alpha-RuP4 [P21/c]
functional: DFT-r2SCAN
theoretical energy band gap: 0.95 eV
experiment: band gap = 0.38 eV (r, CdP4 type, powder, 300 to 500 K, thermal gap, twice the resistivity activation energy, resistivity vs temperature)

TlHgCl3 [No. 62]
functional: HSE06 with spin-orbit coupling
theoretical energy band gap: 3.72 eV
experiment: band gap = 2.74 eV (single crystal, 292 K, optical absorption edge)

cubic perovskite caesium calcium fluoride [No. 221]
functional: DD-r²SCANH with spin-orbit coupling
theoretical energy band gap: 12.29 eV

SrEu(SO3)2 [No. 6]
functional: r²SCAN+rVV10
theoretical energy band gap: 0.86 eV

Fe4V3O13 [No. 160]
functional: r²SCAN+U
theoretical energy band gap: 1.52 eV

Li2Be(NH2)4 [No. 5]
functional: DFT-HSE06
theoretical energy band gap: 4.47 eV

SrPbLu2O6 [No. 146]
functional: DFT-r2SCAN
theoretical energy band gap: 2.01 eV

BiGaTe2Se [No. 156]
functional: HSE06+D3
theoretical energy band gap: 0.75 eV

α-PbF2 [Pnma]
functional: DFT-HSE06
theoretical energy band gap: 5.05 eV
experiment: PbF2 (phase not stated): band gap = 5.8 eV (300 K)

Cs2LiIr(CN)6 [Fm-3m]
functional: DFT-HSE06
theoretical energy band gap: 6.72 eV

Li2MgSnSe4 [Pc]
functional: G0W0 with spin-orbit coupling
theoretical energy band gap: 3.47 eV
experiment: Li2MgSnSe4 (orthorhombic diamond-like, Pmn21): band gap = 2.62 eV (powder, 300 K, UV-vis-NIR diffuse reflectance)

ordered K0.5Na0.5Se [No. 194]
functional: DFT-HSE06
theoretical energy band gap: 1.55 eV